Calculated properties

* Ga4GeAs2Te [I-42m]: HSE06+D3 average volume per atom 24 Å³/atom
* Li2MnSnSe4 [Pc]: r²SCAN average volume per atom 26 Å³/atom
* LiSb4Te7 [P-3m1]: r²SCAN+rVV10 average volume per atom 31 Å³/atom
* Al7C3N3 [P63mc]: r²SCAN average volume per atom 11 Å³/atom [measured: volume = 10.99 Å³/atom (diffraction)]